Simulation summary

GGA-PBE predicts that Cd2Hg2Mg3ZnSe8 in Cm has a density of 5.168 g/cm³, a mean distance to the nearest neighbour of 2.585 Å, a lattice constant a of 12.09 Å, a lattice constant b of 8.616 Å, a lattice constant c of 8.612 Å and a β of the conventional cell of 90.00 °. DFT-LDA gives neutral interstitial F (F_i) in stishovite (silicon(IV) oxide) in P4_2/mnm (24-atom cell) a net spin moment of the cell of 1 μB and a largest spin moment on one atom of 0.371 μB. SCAN predicts that Ni substituting for Pd in PtPdSi2 in Pmn21 (1 in 8) (remark: doubtful: it includes the strain energy of another functional's geometry) has a substitution energy of 0.24 eV. PBE+D3(BJ) gives HfZrSn2S8 in Pm a lattice constant a of 8.553 Å, a lattice constant b of 3.641 Å, a lattice constant c of 8.645 Å, a density of 4.730 g/cm³, a mean distance to the nearest neighbour of 2.543 Å and a β of the conventional cell of 95.12 °. GGA-PBEsol gives the (0001) face of RbSn3 in P6_3/mmc (8.1 Å film) a surface energy of 0.26 J/m2. GGA-PBEsol gives germanium(II) sulfide in R3m a volume of 19.3 Å³/atom. Experiment gives GeS (Pnma) a volume of 20.54 Å³/atom (diffraction). r²SCAN gives Sn2SiGe5 in P3m1 a density of 5.152 g/cm³, a mean distance to the nearest neighbour of 2.504 Å, a lattice constant a of 4.141 Å, a lattice constant c of 13.64 Å, a mean distance from Ge to its 4 nearest neighbours of 2.538 Å and a mean distance from Si to its 4 nearest neighbours of 2.472 Å. DFT-LDA predicts that a sheet of ZrTaS2Se2 in Pm (2 layers) (remark: doubtful) has a work function of 5.42 eV.